Simulation summary

crystal & symmetry & case & functional & remark & result & measured \\
\hline
HgSnAs$_{2}$ & I$\bar{4}$2d, no. 122 & - & PBEsol & - & elastic modulus C$_{44}$ 32.56 GPa; Poisson's ratio (Voigt–Reuss–Hill average) 0.310; polycrystalline longitudinal elastic wave velocity v$_{l}$ 3.550 km s⁻¹; shear sound speed (polycrystalline) 1.862 km s⁻¹; Debye characteristic temperature from elastic data 203.9 K & - \\
MgZnSn$_{2}$O$_{6}$ & Imm2, no. 44 & - & MS1 & - & ΔH$_{f}$ -1.65 eV/atom & - \\
GaAl3As4 & P-43m & -3% biaxial strain in the (001) plane & HSE06 & - & calculated band gap 1.86 eV & unstrained Ga0.25Al0.75As (alloy, F-43m): band gap = 2.0 eV (300 K, indirect, Schottky barrier photoresponse) \\
PbSiCSn & P3m1, no. 156 & - & HSE06 & - & cell volume per atom 22.0 Å^3/atom & - \\
BaSrAg$_{2}$Ga$_{6}$ & Amm2, no. 38 & - & HSE06 & - & cell volume per atom 22.5 Å^3/atom & - \\
CaLi$_{2}$Zn$_{2}$ & I4/mmm, no. 139 & - & r²SCAN & - & lowest ω$_{opt}$(Γ) (< 0 if imaginary) -76.08 1/cm & - \\
La$_{2}$Lu$_{3}$ZrGa$_{4}$ & C222, no. 21 & - & PBEsol & - & density ρ 7.950 g/cc; average nearest-neighbor distance ⟨d$_{NN}$⟩ 2.813 Å; lattice constant a 6.293 Å; b lattice parameter 12.35 Å; cell parameter along the c axis 6.302 Å; mean interatomic distance between lutetium and its 8 nearest neighbouring atoms 3.034 Å & - \\
TaTi$_{3}$Ge$_{2}$ & I4mm, no. 107 & - & optB88-vdW & - & ΔH$_{f}$ -0.46 eV/atom & - \\
SnGeO$_{2}$ & P4/nmm, no. 129 & - & LDA & without LO-TO splitting & maximum zone-center phonon frequency (no LO-TO splitting) 544 1/cm & - \\
Ga5PBi2Sb2 & R3m & - & PBEsol & without LO-TO splitting & maximum zone-center phonon frequency (no LO-TO splitting) 330 1/cm & - \\
L21 Co$_{2}$FeSn & - & - & r²SCAN & - & cell volume per atom 13.2 Å^3/atom & - \\
Y$_{2}$CuAu & Fm$\bar{3}$m, no. 225 & - & SCAN & - & calculated band gap 0.00 eV & - \\
In$_{4}$GaAs$_{5}$ & I$\bar{4}$, no. 82 & - & PBEsol & - & Voigt–Reuss–Hill shear modulus 28.74 GPa; Hill-averaged Young's modulus 73.99 GPa; elastic modulus C$_{11}$ 90.01 GPa; elastic modulus C$_{12}$ 38.35 GPa; elastic modulus C$_{13}$ 45.26 GPa; elastic modulus C$_{33}$ 83.62 GPa & - \\
BaCuZn$_{2}$ & R$\bar{3}$m, no. 166 & - & r²SCAN & - & ρλ figure of merit for basal-plane transport 10.41 10⁻¹⁶ Ω m²; ρ$_{0}$ × λ (∥ c) 26.03 10⁻¹⁶ Ω m² & - \\
BaTe (barium telluride) & P6$_{3}$/mmc, no. 194 & - & LDA & - & cell volume per atom 40.4 Å^3/atom & BaTe (Fm-3m): volume = 42.62 Å³/atom (diffraction) \\
Na$_{4}$InI$_{5}$ & Immm, no. 71 & - & r²SCAN & - & ΔH$_{f}$ -1.39 eV/atom & - \\
Nb$_{4}$Mo$_{3}$Ni & Pmmm, no. 47 & - & MACE-MPA-0 (machine-learned potential) & - & lowest ω$_{opt}$(Γ) (< 0 if imaginary) 90.92 1/cm & - \\
orthorhombic magnesium silicon nitride & Pna2$_{1}$, no. 33 & biaxially strained by +2.25% in the (100) plane & PBEsol & - & lowest ω$_{opt}$(Γ) (< 0 if imaginary) 206.3 1/cm; relative permittivity ε$_{r}$ (electronic contribution, averaged over directions) 4.490; orientationally averaged refractive index in the long-wavelength limit 2.119 & - \\
CdMgTe$_{2}$ & P4/mmm, no. 123 & - & PBEsol & - & cell volume per atom 26.6 Å^3/atom & - \\
hexagonal LiO & P63/mmc & +0.8% biaxial strain in the (10-10) plane & PBEsol & - & lowest ω$_{opt}$(Γ) (< 0 if imaginary) 122.4 1/cm; mean κ$_{lat}$ (T = 300 K) 5.220 W/mK; basal-plane (⊥ c) lattice thermal conductivity at room temperature 5.572 W/mK; c-axis component of the lattice thermal conductivity tensor at room temperature 4.515 W/mK; directionally averaged lattice thermal conductivity at room temperature without isotope scattering 5.263 W/mK & - \\
CdZn$_{5}$S$_{5}$Se & P3m1, no. 156 & - & LDA & - & average electron effective mass 0.15 mₑ & - \\
Al$_{3}$PAs$_{2}$ & I4/mmm, no. 139 & - & MACE-MPA-0 (machine-learned potential) & - & lowest ω$_{opt}$(Γ) (< 0 if imaginary) 66.14 1/cm & - \\
NaAlI$_{4}$ (sodium tetraiodoaluminate) & I$\bar{4}$, no. 82 & - & PBEsol & without LO-TO splitting & maximum zone-center phonon frequency (no LO-TO splitting) 334 1/cm & - \\
MgVGe & P4/nmm, no. 129 & - & vdW-DF3-opt1 & - & calculated band gap 0.00 eV & - \\
MoSbBi & I4/mmm, no. 139 & biaxially strained by +1.5% in the (001) plane, cell otherwise fixed & HISS & - & calculated band gap 0.00 eV & - \\
Fr$_{2}$PI$_{5}$ & I4mm, no. 107 & - & PET-MAD-S 1.6 (machine-learned potential) & - & ΔH$_{f}$ -1.08 eV/atom & - \\
Fe2BiSbO8 & Immm & +0.8% uniaxial strain along [100] & TASK & - & maximum atom-resolved spin moment 4.262 μB & - \\
KLuO$_{2}$ & P6$_{3}$/mmc, no. 194 & - & SevenNet-0 (machine-learned potential) & - & cell volume per atom 15.5 Å^3/atom & - \\
ScAl$_{2}$N$_{3}$ & I$\bar{4}$m2, no. 119 & ε = -2.25% along [100], all other strain components zero & TPSS & - & calculated band gap 2.30 eV & - \\
V$_{2}$CuAl & I4/mmm, no. 139 & - & SCAN & - & density of electronic states g(E) within roughly 0.2 eV on either side of the Fermi level 0.665 states/eV per atom; avg. Fermi velocity v$_{F}$ 3.739 10⁵ m/s & - \\
Cd5HgTe6 & P31m & - & r²SCAN & - & cell volume per atom 35.3 Å^3/atom & - \\
Sc$_{4}$TiVCo$_{6}$ & C2/m, no. 12 & - & PBEsol & - & ΔH$_{f}$ -0.31 eV/atom & - \\